At the rVV10 level, a Hf_Ta center in 2H-tantalum(IV) sulfide (with 7.14% hafnium) shows a DOS near E_F (about ±0.4 eV) of 0.625 states/eV per atom.
At the r²SCAN level, monoclinic Ga2In6Sb5PAs2 [Cm] shows a mass density of 5.472 g/cm3, a mean nearest-neighbor separation of 2.621 Å, a lattice parameter a of 15.34 Å, a unit-cell edge length b of 8.863 Å, a c lattice constant of 8.834 Å and a conventional unit-cell parameter β of 125.1 °.
At the GGA-PBEsol level, an Al_Au center in A15 V3Au (on 1 of 8 sublattice sites) shows a substitution energy of -0.78 eV.
At the PBEsol+SOC level, a Ge_Ga center (site 2 of 3) in orthorhombic U3Ga5 [Cmmm] (with 5% germanium) shows a DOS near E_F (about ±0.4 eV) of 1.550 states/eV per atom.
According to GGA-PBEsol, a Sc_Hf^0 center in tetragonal Sc3HfCu2 [P4/mmm] (periodic cell with 24 atoms) has a DOS near E_F (about ±0.4 eV) of 1.024 states/eV per atom.
According to AM05, monoclinic Ti3Cu2Al4(010) [C2/m] (t_film = 8.5 Å) (remark: doubtful: it includes the strain energy of another functional's geometry) has a specific surface energy of 2.01 J/m².
At the r²SCAN+D3(BJ) level, trigonal Sc2Pd3Al [P-3m1] shows a DOS near E_F (about ±0.4 eV) of 0.519 states/eV per atom.
According to r²SCAN, a Ni_Pt^0 center in orthorhombic Fe3PtNi4 [Pmmm] (pure-element reservoirs, 32-atom supercell) has a formation energy E_f of 0.16 eV.
At the r²SCAN level, Fe3AlSi2 [P4/mmm] shows a DOS near E_F (about ±0.4 eV) of 0.567 states/eV per atom.
At the r²SCAN level, TiCu4 [I4/m] shows an atomic volume of 12.3 Å³ per atom.
According to HSE06+D3, triclinic Hg6AsP3Cl4 [P1] has an atomic volume of 28.2 Å³ per atom.
According to mBEEF, tetragonal SrPd4Si4(101) [I4/m] (t_film = 8.0 Å) has a DOS near E_F (about ±0.2 eV) of 0.346 states/eV per atom.
According to HSE, Zr8Ga2BC [P422] (remark: doubtful: it includes the strain energy of another functional's geometry) has a mixing energy relative to Zr4GaB and Zr4GaC in the P4/mcc structure of 4.816 meV per atom.
At the LAK level, the (100) surface of RbSrSb [P4/nmm] (14.0 Å film) shows a calculated minimum vertical band gap of 1.103 eV.
At the r²SCAN level, a Mo_Zr center in hexagonal Zr2S [P63/mmc] (on 1 of 16 sublattice sites) shows a substitution energy of 2.33 eV.
At the r²SCAN level, the (11-20) surface of MgCd2Se3 [P-3m1] (7.9 Å film) shows a CBM depth below vacuum of 4.53 eV.
According to PET-OMat-S (machine-learned potential), the (101) surface of Hf4GeSi [P4/mcc] (10.2 Å film) has a specific surface energy of 2.00 J/m².
According to GGA-PBEsol, rhombohedral Rb4CdP2 [R-3m] (remark: doubtful) has a mean electronic dielectric constant ε_∞ of 5.038 and a directionally averaged long-wavelength refractive index of 2.245.
According to GGA-PBEsol, the (110) surface of TmPtSb [F-43m] (4.6 Å film) has a workfunction of 3.38 eV.
At the GGA-PBEsol level, Zr2V3Ir [P63/mmc] shows an E_form of -0.42 eV/atom.
According to r²SCAN, a neutral W vacancy in Nb6WZn [I4/mmm] (32-atom cell) has a DOS near E_F (about ±0.4 eV) of 0.990 states/eV per atom.
According to r²SCAN, CeCoIrB2C [F222] (remark: doubtful) has a DOS near E_F (about ±0.4 eV) of 0.879 states/eV per atom.
At the HSE level, tetragonal EuRhSi3(100) [I4mm] (t_film = 6.2 Å) shows a workfunction of 3.97 eV.
According to HSE, orthorhombic HfTiTe4(110) [Imma] (t_film = 11.0 Å) has a calculated minimum vertical band gap of 0.349 eV.
At the MACE-MPA-0 (machine-learned potential) level, an As_Pd center in palladium (on 1 of 27 sublattice sites) shows a substitution energy of -1.17 eV.
At the r²SCAN level, a V_Ga^0 center (site 2 of 3) in orthorhombic In4Ga3Sb7 [Imm2] (periodic cell with 28 atoms) shows an average outward displacement of the defect's nearest neighbors of -0.244 Å and a greatest distance moved by any host atom of 0.288 Å.
At the optB86b-vdW level, zinc-blende ScN [F-43m] shows an atomic volume of 14.4 Å³ per atom. Experimentally, ScN (Fm-3m) has a volume of 10.94 Å³/atom (diffraction).
According to PBEsol+DMFT, tetragonal ZrRuRh2 [P4/mmm] has a maximum dynamically screened moment of a d shell in the paramagnetic state of 0.243 μ_B, a maximum equal-time d-shell moment of 1.563 μ_B and an effective mass enhancement of 1.197.
At the HSE level, a Li_V center (7-fold site) in tetragonal V5S4 [I4/m] (on 1 of 15 sublattice sites) (remark: doubtful: it includes the strain energy of another functional's geometry) shows a substitution energy of 0.07 eV.
At the BEEF-vdW level, tetragonal PdZn8(110) [I4/mmm] (t_film = 11.5 Å) shows a DOS near E_F (about ±0.2 eV) of 0.326 states/eV per atom.
According to GGA-PBEsol, WMo2Al8 [C2/m] has an E_form of -0.27 eV/atom.
At the rVV10 level, a sheet of V2O5 [P21/c] (2 layers) (remark: doubtful) shows a hole effective mass m_h* harmonically averaged over directions of 5.130 m₀.